First-principles data

1. (S2OF2)(CF4) [#1]: r2SCAN+D3 heat of formation -1.51 eV per atom
2. MnRu2Te [#225]: r2SCAN ρ 10.51 g/cc, signed distance to the hull of all other phases (positive above) 289 meV per atom, crystal binding energy relative to isolated atoms 4.53 eV per atom, Fermi-level density of states 0.49 per eV per atom
3. Mn4Co2GaGe [C2]: r2SCAN heat of formation -0.14 eV per atom
4. K4CuO4 [#12]: r2SCAN magnetic moment per atom 0.11 μB per atom
5. CaEu4Br4F6 [P-3m1]: r2SCAN+U, with Eu²⁺ and U = 5 eV r2SCAN+U energy of the lowest unoccupied 4f state 12.3 eV, position of the highest occupied 4f level (r2SCAN+U) 1.7 eV
6. NbIBr3 [#2]: r2SCAN V/N 33.2 Å^3/atom
7. Fr4TlIBr4 [Cm]: r2SCAN+rVV10 calculated smallest valence-to-conduction band separation at the same k-point 3.68 eV
8. SnCl2 [#38]: optB86b-vdW V/N 25.5 Å^3/atom [measured: SnCl2 (Pnma): volume = 26.49 Å³/atom (diffraction)]